Computed values

1. rhombohedral Li2 O6 Sn1 Te1 in R3: HSE06 volume 10.3 Å³ per atom [expt.: Li2 O6 Sn1 Te1 (Pnn2): volume = 10.89 Å³/atom (diffraction)]
2. cubic In1 Li3 in Fm3̄m: linear response in PBEsol electron-phonon coupling λ 0.53
3. tetragonal Li2 Sn1 Te4 Zn1 in I4̄: HSE06 theoretical band gap 1.83 eV
4. orthorhombic Cu1 Lu1 Pb1 S1 Se2 in Pnma: r²SCAN density 7.62 g/cm³, energy above competing phases 24 meV/atom, cohesive energy 4.35 eV/atom
5. monoclinic I1 Mg1 Sb1 Se2 in C2/m: r2SCAN+rVV10 (remark: without LO-TO splitting) highest zone-center phonon frequency 270 cm⁻¹
6. hexagonal ZrCl₃ (zirconium(III) chloride) in P6₃/mcm: r2SCAN+rVV10 formation energy -2.11 eV per atom [expt.: ZrCl3 (phase not stated): formation enthalpy = -179 kcal/mol (single crystal, 298.15 K)]
7. LaP3O9 in P21/c: HSE06 theoretical band gap 7.60 eV
8. hexagonal B1 Ba1 O4 Sc1 in P6̄: r²SCAN volume 13.8 Å³ per atom
9. BaHgGe in P63/mmc: r²SCAN volume 30.4 Å³ per atom
10. tetragonal Ca1 Cu2 Si2 in I4/mmm: phonons alone in r2SCAN, at 300 K mean free path of electrons at 300 K in r2SCAN 14.9 nm
11. Zr3Te in I-4, wavelength: 633, thickness: 10: r2SCAN, for the best-conducting or the mean polarisation (remark: above a zero of ε1 at 0.49 eV that is too damped to count) energy of the lowest plasmon for the best-conducting or the mean polarisation 17.85 eV
12. triclinic F5 Hg2 O1 Ta1 in P1: G0W0 with the Bethe-Salpeter equation (from r2SCAN) (remark: estimated for the indirect exciton, with the direct one at 4.77 eV) theoretical optical gap by G0W0 and the Bethe-Salpeter equation 4.62 eV
13. tetragonal Ba1 Bi2 Pd2 in P4/nmm: r²SCAN density 9.61 g/cm³, energy above competing phases -49 meV/atom, cohesive energy 3.65 eV/atom, states at Fermi level 0.54 per eV per atom
14. cubic Al1 In1 O2 in P2₁3: HSE06 net magnetic moment 0.00 μB per atom
15. trigonal B1 Cl2 H4 Tl3 in P3m1: vdW-DF-cx volume 18.0 Å³ per atom
16. orthorhombic WO₂Cl₂·H₂O in Pmn2₁: r²SCAN highest vibration at Γ, without the longitudinal shift 3768 cm⁻¹, strongest Raman line between 700 and 1400 cm⁻¹ 1008 cm⁻¹, scattering efficiency of the strongest Raman line between 700 and 1400 cm⁻¹ 149.4 10⁻⁹ per cm and steradian, scattering efficiency of all the Raman lines between 700 and 1400 cm⁻¹, longitudinal ones aside 159.6 10⁻⁹ per cm and steradian, share of the strongest Raman line between 700 and 1400 cm⁻¹ in the spectrum's area 2 %